First-principles data

Cd6Zr7Tc(BO3)14 [R-3]
functional: DFT (r2SCAN)
density: 4.81 g/cm³
energy above competing phases: 35 meV/atom
cohesive energy: 6.36 eV/atom

trigonal Al6N24Nd23Zr5 [#164], neutral Al vacancy (VAl)
functional: DFT (r2SCAN)
remark: 4f moments left out
change of the net moment by a vacancy: 0.00 μB

tetragonal O4S2Zr3 [#139]
functional: hybrid DFT (HSE06)
magnetic moment: 0.00 μB per atom

trigonal Cu12OTi2 [#147], (0001) facet
functional: DFT (r2SCAN)
surface energy: 1.52 J/m²

Ga8SbBr8Cl7 [P1]
functional: rev-vdW-DF2
formation energy: -0.82 eV per atom

tetragonal Fe2Pt [#139]
functional: DFT (r2SCAN)
formation energy: -0.20 eV per atom

orthorhombic GaO6Tm3 [#36], (110) facet
functional: DFT (r2SCAN)
surface energy: 1.18 J/m²

BaPt [P63/mmc]
functional: r2SCAN+rVV10
volume: 29.9 Å³ per atom
measured: volume = 30.01 Å³/atom (293 K, diffraction)